Calculations on the (11-20) surface plane of rhombohedral YAlO3 (yttrium orthoaluminate) (R-3c) (10.5 Å thick) with SevenNet-l3i5 (machine-learned potential) yield a surface formation energy of 1.21 J/m^2.

With DFT (LDA), we obtain for the (110) surface plane of monoclinic NbAs2 (niobium diarsenide) (C2/m) (9.3 Å thick) a nearest-neighbor distance averaged over all atoms of 2.571 angstrom, a z_max − z_min of the slab's atomic positions of 8.342 angstrom and a minimum nearest-neighbour distance of 2.421 angstrom.

Calculations on the neutral Va_Sn defect in rhombohedral Sn2TiSe6 (R-3) (supercell size: 36 atoms, reference: pure elements) with PBE+D3(BJ) yield a formation enthalpy of 3.32 eV.

In the lab, Ta (Im-3m) shows a mean surface energy of 2.5 J/m² (at the melting point). Calculations on the (110) surface plane of bcc tantalum (13.9 Å thick) with DFT (r2SCAN) (remark: doubtful: it includes the strain energy of another functional's geometry) yield a surface formation energy of 2.52 J/m^2.

With DFT (PBE), we obtain for the Ag_Mg defect (site 1 of 2) in rhombohedral ordered Mg0.6Zn0.4O (R-3m) (1 of 12 replaced) an a of 3.049 angstrom, a c-axis length of 37.35 angstrom, an average nearest-neighbor distance at the 6-coordinate dopant site of 2.274 angstrom and an atomic volume change ΔΩ/Ω0 of 1.925 %.

With DFT (r2SCAN), we obtain for monoclinic ReMo3S5Te2Se (Pm) (remark: doubtful) a DOS within ~0.4 eV of EF of 0.312 states/eV per atom.

Calculations on the Ru_Co defect in tetragonal HfCo2Si2 (I4/mmm) (1 of 10 replaced) with DFT (PBEsol) yield an energy of substitution of 0.36 eV.

When undoped Te (P3121) is measured, the band gap is 0.34 eV (298 K). With LAK, we obtain for the Sb_Te defect in t-tellurium (5.56% Sb-doped) (remark: doubtful: it relaxed to a cell whose proportions differ from the given one's by over 8%) a calculated widest band gap in the vicinity of the Fermi level of 0.375 eV and a calculated occupied-unoccupied gap of 0.000 eV.

With B3LYP, we obtain for trigonal SnHfS4 (P-3m1) a calculated widest band gap in the vicinity of the Fermi level of 2.326 eV and a calculated occupied-unoccupied gap of 2.326 eV.

With hybrid DFT (HSE06), we obtain for cubic ordered In0.25Ga0.75Sb (P-43m) (remark: doubtful: it includes the strain energy of another functional's geometry) a mixing enthalpy with respect to F-43m InSb and F-43m GaSb of 14.43 meV/atom.

With HSE06@PBE, we obtain for a two-dimensional crystal of monoclinic MoWS3Se (Cm) (2-layer) (remark: doubtful) a CBM depth below vacuum of 4.20 eV.

Calculations on ScInSi2O7 (C2) with DFT (PBE) yield an average distance between Si and its 4 nearest neighbours of 1.644 angstrom.

With HSE06@PBE, we obtain for monoclinic ZrHfGe2O8 (Pm) a calculated band gap of 5.45 eV.

With DFT (PBEsol), we obtain for the neutral In_Te defect in cubic InTe (indium monotelluride) (Fm-3m) (32-atom simulation cell) a DOS within ~0.4 eV of EF of 0.390 states/eV per atom.

With DFT (r2SCAN), we obtain for monoclinic Zr2Hf2SiN3 (C2/m) (remark: doubtful: the cells may differ in a second way, such as a distortion that only some of them made, so their differences needn't come from the stated change) a DOS within ~0.4 eV of EF of 0.401 states/eV per atom.

Calculations on the (10-10) surface plane of L1₁-ordered CuPt (6.3 Å thick) with DFT (LDA) yield a DOS within ~0.2 eV of EF of 0.813 states/eV per atom.

Measurements on HfS3 (monoclinic ZrSe3-type, P21/m) find a smallest direct gap of 2.3 eV (nanostructure, UV-vis-NIR absorption). With PBE0@PBE, we obtain for a two-dimensional crystal of monoclinic HfS3 (hafnium trisulfide) (P21/m) (2-layer) a calculated direct gap Eg,dir of 2.733 eV.

Measurements on HfTiO4 (orthorhombic alpha-PbO2 type, disordered, Pbcn) find a formation enthalpy of -2034 kJ/mol (powder, 298 K, oxide-melt solution calorimetry with tabulated oxide enthalpies). Calculations on HfTiO4 (C2/m) with DFT (PBEsol) yield a formation energy from the elements of -3.29 eV per atom.

Calculations on the (001) surface of PtGe2 (Pnnm) (5.8 Å film) with DFT (PBEsol) yield a surface formation energy of 1.12 J/m^2.

With DFT (PBEsol), we obtain for the (11-20) surface plane of rhombohedral GeSnSSe (R3m) (8.0 Å thick) a nearest-neighbor distance averaged over all atoms of 2.525 angstrom, a z_max − z_min of the slab's atomic positions of 6.133 angstrom and a minimum nearest-neighbour distance of 2.436 angstrom.

In experiments on Li2NiW2O8 (P-1), the ordered moment is 1.8 μB (for Ni, at 1.5 K, by neutron diffraction, on a powder). Calculations on Li2NiW2O8 (P-1) with MS2 yield a largest on-site spin moment of 1.692 μB.

Calculations on a sheet of ScSbSe2Te (R3m) (1 layer) with DFT (r2SCAN) yield a calculated band gap of 0.82 eV.

Calculations on cubic TlCsI3 (Pm-3m) with DFT (LDA) yield a DOS within ~0.4 eV of EF of 0.213 states/eV per atom.

With AM05, we obtain for O substituting for N (site 3 of 4) in YSc7N8 (C2/m) (12.5% O) a DOS within ~0.4 eV of EF of 0.106 states/eV per atom.